Computed values

L12-ordered CoPt3; B3LYP; formation energy from the elements: -0.28 eV/atom
α-ThSi2-type LaSi2 (space group #141); PBE; formation energy from the elements: -0.66 eV/atom [experiment: formation enthalpy = -44.4 kcal/mol (298 K)]
orthorhombic Ag2SO4 (space group Fddd); MS2; formation energy from the elements: -0.81 eV/atom [experiment: formation enthalpy = -170.5 kcal/mol (II, 298 K)]
layered LiCoO2 (space group #166); PBE; formation energy from the elements: -1.48 eV/atom [experiment: formation enthalpy = -678.1 kJ/mol (powder, 298 K, high-temperature oxide melt drop solution calorimetry)]
C15 CaAl2 (space group Fd-3m); r2SCAN-L; formation energy from the elements: -0.37 eV/atom [experiment: formation enthalpy = -100 kJ/mol, or -0.346 eV/atom]
Mg2Cu (space group #70); HSE06+D3; formation energy from the elements: -0.09 eV/atom [experiment: formation enthalpy = -29 kJ/mol (by calorimetry)]
Lu5Ge3 (space group #193); RPBE; formation energy from the elements: -0.74 eV/atom [experiment: formation enthalpy = -745 kJ/mol, or -0.965 eV per atom (give or take 0.023, at 298 K)]
Cu2CdSiS4 (space group #31); LAK; formation energy from the elements: -0.69 eV/atom
TiRh (space group #123); HSE06; formation energy from the elements: -0.89 eV/atom [experiment: TiRh (phase not stated): formation enthalpy = -143 kJ/mol (calorimetry at 1400 K, high-temperature mixing calorimetry)]
orthorhombic LaFeO3; BLYP; formation energy from the elements: -2.51 eV/atom [experiment: formation enthalpy = -1351 kJ/mol, or -2.801 eV/atom (compiled experimental thermochemistry)]
rocksalt EuS (space group #225); revPBE; formation energy from the elements: -2.10 eV/atom [experiment: formation enthalpy = -443.5 kJ/mol, or -2.298 eV/atom]
CoP2 (space group #14); vdW-DF2; formation energy from the elements: -0.35 eV/atom
KB6 (space group #221); PBE0; formation energy from the elements: 0.02 eV/atom
Ce3Pd3Bi4 (space group I-43d); B3LYP; formation energy from the elements: -0.99 eV/atom
ReO3-type ScF3; vdW-DF-cx; formation energy from the elements: -4.02 eV/atom [experiment: formation enthalpy = -1629 kJ/mol (298.15 K, fluorine calorimetry)]
La3LuSe6 (space group #58); r2SCAN0; formation energy from the elements: -2.47 eV/atom